DFT results

Re1 S3 Sn1 Te1 (No. 156)
functional: PBE+D3(BJ)
mean atomic volume: 22 Å3/atom

Al1 In1 O3 (No. 161)
functional: GGA-PBE
remark: doubtful
hole effective mass (harmonic mean over directions): 2.648 m₀

CsCl-type nickel monoaluminide
functional: GGA-PBEsol
lattice parameter a: 2.866 Å
mass per unit volume: 6.040 g/cm^3
average nearest-neighbor distance: 2.482 Å
min. Al–1NN distance: 2.482 Å
longest Al–X distance (X = first-shell neighbor): 2.482 Å
experiment: a = 2.881 Å (B2), density 5.91 g/cm³ (CsCl type (B2), theoretical density)

Co1 Fe1 Si4 (No. 166), uniaxial strain ∥ [1-100]: -2.4%
functional: PET-OMat-S (machine-learned potential)
mean atomic volume: 13 Å3/atom

CuCd4As3 (P-6m2)
functional: MACE-MPA-0 (machine-learned potential)
remark: doubtful: it relaxed to a cell whose proportions differ from the given one's by over 8%
mean atomic volume: 24 Å3/atom

Ti2WVO8 (Cmmm)
functional: WC
remark: not the ground state
magnetic moment: 0.2 μ_B/atom

Ge3 Si1 (No. 160), biaxial ε<sub>∥</sub> = +1.2%, (11-20) plane
functional: SevenNet-0 (machine-learned potential)
mean atomic volume: 23 Å3/atom

Ge1 Ru2 Si1 (No. 31), in the Ni<sub>2</sub>GeSi lattice
functional: WC
N(E) within ~0.2 eV of E<sub>F</sub>: 0.777 states/eV per atom

BaSnZr2O6 (P4/mmm)
functional: GGA-PBE
ΔH<sub>f</sub>: -2.8 eV/atom

Tl4Au6S5 (P31m)
functional: PW91
ΔH<sub>f</sub>: -0.2 eV/atom

strontium cerium oxide (No. 156), biaxial ε<sub>∥</sub> = +2.4%, (0001) plane
functional: GGA-PBE
static dielectric constant ε<sub>0</sub>: 38

Ba2 Cl2 Co1 O6 Se2 (No. 58), uniaxial strain ∥ [010]: -1.5%
functional: GGA-PBEsol
remark: doubtful
electron effective mass: 5.49 m₀

Mg1 O2 Zn1 (No. 160), biaxial ε<sub>∥</sub> = +1.2%, (0001) plane
functional: PBE0@PBE
calculated E<sub>g</sub>^dir: 4.149 eV
experiment: Mg1 O2 Zn1 (alloy, P63mc): band gap 4.5 eV (film)

magnesium monosulfide (No. 186), biaxial ε<sub>∥</sub> = +3%, (0001) plane
functional: r2SCAN+D4
electron effective mass: 0.27 m₀

zirconium disulphide, ultrathin sheet, uniaxial strain of +4.8% in the sheet plane, transverse to the shortest primitive vector, no Poisson relaxation
functional: MACE-MPA-0 (machine-learned potential)
lowest q = 0 optical phonon frequency ν<sub>opt</sub> (minus sign if imaginary): 132.8 cm^-1

hexagonal GST-124 (No. 166)
functional: LDA
energy relative to the R3m phase: 91.97 meV per atom